First-principles data

| Compound | Symmetry | System | Method | Remark | Result | measured |
|---|---|---|---|---|---|---|
| TaWS3Se | P3m1 | - | vdW-DF | doubtful: it includes the strain energy of another functional's geometry | ΔEf -1.0 eV/atom | - |
| MnFeCr4S8 | F-43m | - | DFT-PBEsol | not the ground state | largest local magnetic moment (spin contribution) 3.931 μB | - |
| tetragonal Cr₂In | I4/mmm | - | DFT-PBEsol | - | single-crystal elastic constant C13 132.4 GPa; single-crystal elastic constant C33 221.8 GPa; single-crystal elastic constant C44 95.42 GPa; ν (Hill average) 0.284; longitudinal wave velocity of the polycrystalline aggregate 5.869 km s⁻¹; shear sound speed (polycrystalline) 3.224 km s⁻¹ | - |
| hexagonal CaCuP | P6̄2m | - | PET-OMAD-S+D3(BJ) (machine-learned potential) | - | incompressibility 97 GPa | - |
| trigonal lithium hexafluorozirconate | - | -0.5% equibiaxial strain in (0001) | DFT-PBEsol | - | length of lattice vector a 4.948 Å; lattice constant c 4.655 Å; D_calc 3.686 g/cm³; average nearest-neighbor distance ⟨dNN⟩ 2.012 Å; shortest F–X distance (X in the first shell) 2.011 Å; longest F–neighbour distance in the first coordination sphere 2.018 Å | unstrained Li2ZrF6 (hexagonal, P-31m): a = 4.973, c = 4.658 Å |
| zinc-blende niobium nitride | F4̄3m | - | PET-OMAD-S (machine-learned potential) | - | atomic volume 13 Å³ per atom | NbN (Fm-3m): volume 10.47 Å³/atom (diffraction) |
| Al2Rh | P4/mmm | +6.75% shear strain between [100] and [001] | DFT-PBE | - | D(E) averaged from about 0.2 eV below to about 0.2 eV above EF 0.418 states/eV per atom; mean magnitude of the group velocity on the Fermi surface 7.051 10⁵ m/s; strain energy per atom 13.59 meV atom⁻¹; shear stress σs 3.863 GPa | - |
| Mg3Zn2O5 | C2/m | +0.8% biaxial strain in the (001) plane | PET-OMAD-S (machine-learned potential) | - | atomic volume 10 Å³ per atom | - |
| Mg2CdZnO4 | R-3m | - | DFT-PBEsol | - | ΔEf -2.0 eV/atom | - |
| ordered W₀.₅Mo₀.₅Te₂ | - | 2D sheet, in-plane strain: +2.4%, biaxial | DFT-PBEsol | - | calculated electronic band gap 1.0 eV | - |
| monoclinic Al₂GaN₃ | Cm | 39% unlike-species pairs, Cm ordering | MACE-MPA-0 (machine-learned potential) | - | atomic volume 11 Å³ per atom | - |
| Li2ThN2 | P-3 | at 9 GPa | r2SCAN+rVV10 | - | atomic volume 12 Å³ per atom | Li2ThN2 (P-3) at ambient pressure: volume 13.11 Å³/atom (diffraction) |
| 2H-tin disulfide | P3̄m1 | +2% equibiaxial strain in (0001) | PET-OMAD-S+D3(BJ) (machine-learned potential) | - | frequency of the lowest Γ-point optical mode (negative values denote imaginary frequencies) 204.1 cm^-1 | - |
| L10 FeNi | P4/mmm | - | DFT-PBEsol | - | D(E) averaged from about 0.2 eV below to about 0.2 eV above EF 0.626 states/eV per atom; mean magnitude of the group velocity on the Fermi surface 4.631 10⁵ m/s; spin polarization P close to the Fermi level -31.06 %; Hill-averaged shear modulus GH 104.7 GPa; VRH-averaged elastic modulus E 268.6 GPa; single-crystal elastic constant C11 385.3 GPa | - |
| trigonal Fe₂Ni | P3̄m1 | - | EAM (force field) | - | atomic volume 11 Å³ per atom | - |
| hexagonal BFeV | P6̄2m | - | revPBE | doubtful | net spin moment 0.2 μB per atom | - |
| rock-salt SnP | Fm-3m | +1.5% uniaxial strain along [001] | PET-MAD-S 1.6 (machine-learned potential) | - | strain energy per atom 1.791 meV atom⁻¹; axial stress under uniaxial loading (tensile positive) 1.847 GPa | - |
| monoclinic Se₄WZr | P2/m | - | rev-vdW-DF2 | - | D(E) averaged from about 0.2 eV below to about 0.2 eV above EF 0.547 states/eV per atom | - |
| monoclinic Ag₃Co₂CuSn₂ | Pm | with the lattice vectors of Ag₃CuPd₂Sn₂ | vdW-DF-cx | - | D(E) averaged from about 0.2 eV below to about 0.2 eV above EF 0.845 states/eV per atom; spin polarization P close to the Fermi level -42.85 %; largest local magnetic moment (spin contribution) 1.036 μB | - |
| orthorhombic AsBIn₂Sb₂ | Imm2 | - | PET-MAD-S 1.6 (machine-learned potential) | - | frequency of the lowest Γ-point optical mode (negative values denote imaginary frequencies) 46.85 cm^-1 | - |
| orthorhombic Ag₃Cu₃Sn₂ | Pmm2 | - | DFT-PBE | - | longest Sn–neighbour distance in the first coordination sphere 3.039 Å | - |
| rhombohedral ordered In₀.₈Al₀.₂P | R3m | +1% uniaxial deformation along [0001] | vdW-DF-cx | - | electron effective mass m* 0.08 m₀ | - |
| GaB3N2P2 | Imm2 | +1.6% biaxial strain in the (010) plane, other dimensions held | PBE+D3(BJ) | without LO-TO splitting | ω_max(Γ) 1157 cm^-1 | - |
| cubic CoFeO₆Pb₂ | Fm3̄m | - | DFT-r2SCAN | - | calculated electronic band gap 0.0 eV | - |
| rhombohedral Li₄P₂Sr | R3̄m | - | LAK | - | atomic volume 18 Å³ per atom | - |
| CdSnO2 | P4mm | - | HSE06@PBE | - | calculated electronic band gap 1.3 eV | - |
| wurtzite cadmium telluride | - | - | DFT-r2SCAN | - | calculated minimum direct band gap 1.220 eV | CdTe (P63mc): band gap 1.47 eV (film, UV-Vis absorption) |
| beta-GaInO₃ | - | - | DFT-PBEsol | - | ΔEf -1.6 eV/atom | - |
| monoclinic ordered Ge₀.₂₅Si₀.₇₅O₂ | C2/m | biaxially strained by +2.25% in the (010) plane, cell otherwise fixed | PET-MAD-S 1.6 (machine-learned potential) | - | strain energy per atom 13.63 meV atom⁻¹; mean in-plane stress (negative in compression) 10.98 GPa | - |
| monoclinic Al₂CuRh | C2/m | - | PET-OMat-S (machine-learned potential) | - | atomic volume 14 Å³ per atom | - |
| cubic ordered Sn₀.₅Si₀.₅O₂ | F4̄3m | - | MACE-MPA-0+D3(BJ) (machine-learned potential) | - | Hill-averaged shear modulus GH 24.69 GPa; VRH-averaged elastic modulus E 68.58 GPa; single-crystal elastic constant C11 118.5 GPa; single-crystal elastic constant C12 95.19 GPa; single-crystal elastic constant C44 40.62 GPa; ν (Hill average) 0.389 | - |
| cubic Ir₄MgO₈Zn | F4̄3m | - | DFT-PBEsol | doubtful | ΔEf -0.9 eV/atom | - |